Computed values

## Ag5 O6 Pb2 [P-31m, no. 162]
r2SCAN results
lattice parameter along the a axis: 5.948 Å
c-axis length: 6.465 Å
experimental value: a = 5.932, c = 6.41 Å (hexagonal layered, Kagome silver layers, powder, diffraction)

## polar orthorhombic (Pca21) Hf0.5Zr0.5O2 with Y on 12.5% of the cation sites and W on 6.25% of the cation sites, stress-free, one quasi-random Hf13Zr13Y4W2O64 cell
LDA results
remark: not checked against measurements
unit-cell edge length a: 5.223 Å
unit-cell edge b: 5.026 Å
unit-cell parameter c: 5.043 Å

## cubic zinc-blende Al0.67Sc0.33N with 2.08% of the cations substituted by In, relaxed lattice parameters and positions (zero stress), one Al31Sc16InN48 SQS, no configurational averaging
PBEsol results
remark: not checked against measurements
unit-cell edge length a: 4.544 Å

## Hf/C co-substituted wurtzite AlN (8.33% of cation sites Hf, 8.33% of anion sites C), relaxed lattice parameters and positions (zero stress), one Al44Hf4C4N44 SQS, no configurational averaging
PBEsol results
remark: not checked against measurements
unit-cell edge length a: 3.182 Å
unit-cell parameter c: 4.945 Å

## layered hexagonal (held flat) AlN with Sc on 8.33% of the cation sites, clamped to the wurtzite phase's (0001) plane at +3% biaxial strain, one quasi-random Al44Sc4N48 cell
r2SCAN results
remark: not checked against measurements
unit-cell edge length a: 3.240 Å
unit-cell parameter c: 4.286 Å

## polar o-ZrO2 with 6.25% of the cations replaced by Gd and 1.56% of the O sites left vacant as compensation, (111) film, εxx = εyy = 0%, single SQS cell (Zr30Gd2O63)
r2SCAN+rVV10 results
remark: not checked against measurements
unit-cell edge length a: 5.274 Å
unit-cell edge b: 5.086 Å
unit-cell parameter c: 5.137 Å

## rutile polymorph of TiO2, (100) film strained 50% of the way to the lattice of WO2, space group Pnnm, the ideal rutile cell's axes
LDA results
remark: not checked against measurements
unit-cell edge length a: 4.508 Å
cell parameter along the b axis: 4.706 Å
c-axis length: 2.837 Å
volume per f.u.: 30.09 Å3

## zincblende GaN with 8.33% of the cations replaced by Zn and 8.33% of the anions by O, relaxed lattice parameters and positions (zero stress), one Ga44Zn4N44O4 SQS, no configurational averaging
PBEsol results
remark: not checked against measurements
unit-cell edge length a: 4.504 Å

## anatase TiO2 with 2 Al for Ti and 1 O vacancy in 16 formula units, lowest arrangement found, stress-free, space group P2/m, the ideal anatase cell's axes a ≤ b
r2SCAN+rVV10 results
remark: not checked against measurements; its symmetry isn't settled
unit-cell edge length a: 3.720 Å
cell parameter along the b axis: 3.811 Å
c-axis length: 9.612 Å
volume per f.u.: 34.07 Å3
largest deviation of α, β or γ from 90°: 1.1 degrees

## Nb1 Rh1 [P4/mmm, no. 123]
r2SCAN results
remark: the lattice has imaginary phonons at 295 K in one or more functionals
lattice parameter along the a axis: 2.850 Å
c-axis length: 3.849 Å
experimental value: a = 2.842, c = 3.809 Å (diffraction)

## Ca1 In4 Ni1 [Cmcm, no. 63], a < c < b
r2SCAN results
lattice parameter along the a axis: 4.407 Å
unit-cell edge length b: 16.646 Å
c-axis length: 7.325 Å
experimental value: a = 4.401, b = 16.549, c = 7.294 Å (diffraction, on the paper's own axes)

## rock salt GaN with Be on 6.25% of the cation sites and compensating vacancies on 2.08% of the N sites, stress-free, one quasi-random Ga45Be3N47 cell
LDA results
remark: not checked against measurements
unit-cell edge length a: 4.189 Å

## 4-formula-unit perovskite SrTiO3 cell containing 1 W in place of Ti and 1 vacant Sr site, most stable configuration found, fully relaxed, P1 symmetry, pseudocubic a ≤ b ≤ c
PBEsol results
remark: not checked against measurements
unit-cell edge length a: 3.850 Å
cell parameter along the b axis: 3.870 Å
c-axis length: 3.931 Å
volume per f.u.: 58.57 Å3
average M–X–M angle between connected octahedra: 169.2 degrees
largest deviation of α, β or γ from 90°: 0.2 degrees

## polar orthorhombic ZrO2 with Si substituting for 6.25% of the cations, relaxed lattice parameters and positions (zero stress), one Zr30Si2O64 SQS, no configurational averaging
LDA results
remark: not checked against measurements
unit-cell edge length a: 5.237 Å
unit-cell edge b: 5.004 Å
unit-cell parameter c: 5.011 Å

## Ta3AlC2 MAX phase
r2SCAN results
lattice parameter along the a axis: 3.0876 Å
c-axis length: 19.1877 Å
experimental value: a = 3.09, c = 19.15 Å (MAX phase)

## rock salt Al0.75Sc0.25N with compensating vacancies on 4.17% of the cation sites and compensating vacancies on 4.17% of the N sites, stress-free, one quasi-random Al34Sc12N46 cell
PBEsol results
unit-cell edge length a: 4.185 Å

## polar orthorhombic HfO2 with Ti substituting for 12.5% of the cations, (111) film, εxx = εyy = +2%, single SQS cell (Hf28Ti4O64)
r2SCAN results
remark: not checked against measurements
unit-cell edge length a: 5.325 Å
unit-cell edge b: 5.022 Å
unit-cell parameter c: 5.061 Å

## polar orthorhombic (Pca21) Hf0.5Zr0.5O2 with Ba on 3.12% of the cation sites and compensating vacancies on 1.56% of the O sites, (111) film at -1% biaxial strain, one quasi-random Zr16Hf15BaO63 cell
r2SCAN results
remark: not checked against measurements
unit-cell edge length a: 5.262 Å
unit-cell edge b: 5.038 Å
unit-cell parameter c: 5.086 Å

## YCuSb2 [P4/nmm]
r2SCAN results
lattice parameter along the a axis: 4.269 Å
c-axis length: 10.030 Å
experimental value: a = 4.258, c = 9.893 Å (polycrystal, X-ray powder diffraction refinement)

## Mg/Zr co-substituted wurtzite AlN with cation-site fractions of 16.7% Mg and 16.7% Zr, (0001) film, εxx = εyy = -1%, single SQS cell (Al32Mg8Zr8N48)
r2SCAN+rVV10 results
remark: not checked against measurements
unit-cell edge length a: 3.211 Å
unit-cell parameter c: 5.089 Å

## Zn/Ta co-substituted wurtzite AlN with cation-site fractions of 33.3% Zn and 16.7% Ta, relaxed lattice parameters and positions (zero stress), one Al24Zn16Ta8N48 SQS, no configurational averaging
PBEsol results
remark: not checked against measurements
unit-cell edge length a: 3.230 Å
unit-cell parameter c: 5.053 Å

## wurtzite GaN with La on 33.3% of the cation sites, (0001) film at -3% biaxial strain, one quasi-random Ga32La16N48 cell
r2SCAN results
remark: not checked against measurements
unit-cell edge length a: 3.341 Å
unit-cell parameter c: 5.753 Å

## zinc blende AlN co-doped with 8.33% Ca and 8.33% Zr on the cation sites, relaxed lattice parameters and positions (zero stress), one Al40Ca4Zr4N48 SQS, no configurational averaging
LDA results
remark: not checked against measurements
unit-cell edge length a: 4.455 Å

## layered hexagonal (held flat) Ga0.75Sc0.25N with Al on 25% of the cation sites, stress-free, one quasi-random Ga24Sc12Al12N48 cell
LDA results
unit-cell edge length a: 3.386 Å
unit-cell parameter c: 4.404 Å

## wurtzite ZnO with Mg on 50% of the cation sites, stress-free, one quasi-random Zn24Mg24O48 cell
HSE06 results
remark: not checked against measurements
unit-cell edge length a: 3.260 Å
unit-cell parameter c: 5.158 Å

## layered hexagonal (held flat) Al0.67Sc0.33N with Lu on 16.7% of the cation sites, stress-free, one quasi-random Al24Sc16Lu8N48 cell
PBEsol results
remark: not checked against measurements
unit-cell edge length a: 3.522 Å
unit-cell parameter c: 4.412 Å

## magnesium-doped ZnO, hexagonal BN-like polymorph with planarity enforced, 66.7% cation-site doping, wz (0001) in-plane lattice, ε∥ = +2%, 1 SQS, Mg32Zn16O48
r2SCAN+rVV10 results
remark: not checked against measurements
unit-cell edge length a: 3.322 Å
unit-cell parameter c: 4.403 Å

## layered hexagonal (held flat) Al0.67Sc0.33N with In on 12.5% of the cation sites, stress-free, one quasi-random Al26Sc16In6N48 cell
LDA results
remark: not checked against measurements
unit-cell edge length a: 3.459 Å
unit-cell parameter c: 4.326 Å

## Cu2 Li1 Si1 [Fm-3m, no. 225]
r2SCAN results
lattice parameter along the a axis: 5.6996 Å
experimental value: a = 5.776 Å (diffraction)

## Ca/Sn co-substituted wurtzite GaN with cation-site fractions of 16.7% Ca and 16.7% Sn, relaxed lattice parameters and positions (zero stress), one Ga32Ca8Sn8N48 SQS, no configurational averaging
PBEsol results
remark: not checked against measurements
unit-cell edge length a: 3.332 Å
unit-cell parameter c: 5.359 Å

## Ba2SnO4 (Ruddlesden-Popper), fully relaxed, space group I4/mmm, axes of the ideal Ruddlesden-Popper cell with a ≤ b
LDA results
remark: this method missed its lab check
unit-cell edge length a: 4.108 Å
cell parameter along the b axis: 4.108 Å
c-axis length: 13.064 Å
volume per f.u.: 110.23 Å3

## 180° wall between polar domains on the (10-10) plane of wurtzite Ga0.630Sc0.370N, zigzag inversion domain boundary (IDB*), single random configuration of 216 sites
r2SCAN+rVV10 results
cell length a (monodomain): 3.316 Å
cell length c (monodomain): 5.179 Å